First-principles data

orthorhombic ordered Sn$_{0.5}$Ge$_{0.5}$N (Ima2, orthorhombic) (-3% equibiaxial strain in (010)) was studied in GGA-PBE, where its directional harmonic mean hole mass ⟨1/m$_{h}$*⟩⁻¹ equals 0.574 m₀, its strain energy E$_{s}$ equals 19.89 meV per atom and its mean biaxial stress (tension positive) equals -7.529 GPa.
Within GGA-PBE, monoclinic NiFe (C2/m, monoclinic) (uniaxial strain ε = +1.6% along [001]) is found to have a volume per atom of 11.4 Å^3/atom. In experiments on unstrained NiFe (P4/mmm), the volume is 11.49 Å³/atom (diffraction).
AlBa4ScSe10Y2 (Cm) was studied in optB88-vdW, where its calculated smallest direct gap equals 1.805 eV.
trigonal InY$_{2}$AlN$_{4}$ (P3m1, trigonal) (+0.5% equibiaxial strain in (0001)) was studied in HSE06@PBE (remark: doubtful: differences from other cells or methods may come from unequal k-meshes, smearings or other settings), where its calculated band gap equals 2.07 eV.
rhombohedral Ga$_{2}$NAs (R3m, rhombohedral) (uniaxial strain ε = +1.5% along [1-100]) was studied in MACE-MPA-0 (machine-learned potential), where its volume per atom equals 17.4 Å^3/atom.
SbAl (I41/amd) (on the lattice of TiAl) was studied in GGA-PBE, where its in-plane ρλ product equals 6.071 10⁻¹⁶ Ω m² and its ρ$_{0λ}$ along c equals 4.268 10⁻¹⁶ Ω m².
Within PBE+U, AgCrSe2 (R3m) (+3% biaxial strain in the (11-20) plane) is found to have a magnetic moment of 0.75 μB per atom. Experimentally, unstrained AgCrSe2 (hexagonal delafossite-type, polar R3m) has a saturation moment per atom of 0.7 μB (single crystal, in a saturating field, pulsed-field magnetization).
Within PET-OMat-S (machine-learned potential), hexagonal Hf$_{2}$Nb$_{3}$N$_{5}$ (P-6m2, hexagonal) is found to have a lowest zone-centre optic mode frequency (negative when imaginary) of 79.84 1/cm.
rhombohedral GaS (R3m, rhombohedral) was studied in PBE+D3(BJ), where its crystal density equals 3.900 g/cc, its average nearest-neighbor distance ⟨d$_{NN}$⟩ equals 2.355 Å, its unit-cell parameter a equals 3.608 Å, its c equals 23.07 Å and its minimum distance from Ga to any other atom equals 2.355 Å. When GaS (R3m) is measured, a = 3.601, c = 23.38 Å (3-layer polytype, powder, X-ray diffraction). When GaS (hexagonal, P63/mmc) is measured, the density is 3.75 g/cm³.
A 2D form of HfTi$_{2}$Se$_{6}$ (lattice fixed to that of HfZr$_{2}$Se$_{6}$) was studied in GGA-PBEsol, where its average nearest-neighbor distance ⟨d$_{NN}$⟩ equals 2.594 Å, its thickness between the outermost atoms equals 2.955 Å and its average distance from the Ti site to its 6 nearest neighbors equals 2.585 Å.
Within GGA-PBE, wurtzite GaP (P63mc) (-0.8% biaxial strain in the (10-10) plane) is found to have a c of 6.343 Å, a crystal density of 4.060 g/cc, an average nearest-neighbor distance ⟨d$_{NN}$⟩ of 2.370 Å, a shortest bond length from Ga to its first coordination sphere of 2.370 Å, a maximum first-shell bond length around gallium of 2.378 Å and a lattice strain Δd/d$_{0}$ of the (10-10) planes of 0.420 %. In experiments on GaP (P63mc), a = 3.839, c = 6.34 Å (nanostructure, powder X-ray diffraction). In experiments on unstrained GaP (F-43m), the density is 4.1297 g/cm³ (single crystal, 300 K).
Within GGA-PBEsol, cubic perovskite BaZrO$_{3}$ is found to have a bulk modulus K of 161 GPa.